DFT results

| Formula | Symmetry | Method | Result | measured |
|---|---|---|---|---|
| hexagonal gadolinium indate | - | hybrid DFT (HSE06) | calculated least direct gap 3.71 eV; density 7.39 g/cm³; energy above competing phases -9 meV/atom | - |
| beta-NaFeO2-type zinc germanium nitride | - | hybrid DFT (HSE06) | calculated least direct gap 3.26 eV; calculated band gap with spin-orbit coupling 3.26 eV | band gap 3.2 eV, band gap 3.4 eV (photoluminescence) |
| Sr₄LiB₃N₆ | Im3̄m, cubic | hybrid DFT (HSE06) | calculated least direct gap 4.17 eV | - |
| GdSb₂O₄I | P4/mmm, tetragonal | hybrid DFT (HSE06) | calculated least direct gap 1.98 eV; calculated band gap with spin-orbit coupling 1.23 eV | - |
| HgCuAgSiS₄ | I4̄, tetragonal | hybrid DFT (HSE06) | calculated least direct gap 1.46 eV; calculated band gap with spin-orbit coupling 1.45 eV | - |
| V₂Ta₂BaO₁₁ | R3̄m, rhombohedral | hybrid DFT (HSE06) | calculated least direct gap 4.18 eV; density 5.13 g/cm³; energy above competing phases -20 meV/atom | band gap 2.36 eV (powder, UV-vis diffuse reflectance) |
| SnBeAsP | Cc, monoclinic | hybrid DFT (HSE06) | calculated least direct gap 1.55 eV; calculated band gap with spin-orbit coupling 1.33 eV | - |
| Cs₃SbSe₃ | P2₁3, cubic | hybrid DFT (HSE06) | calculated least direct gap 3.09 eV; calculated band gap with spin-orbit coupling 3.00 eV | - |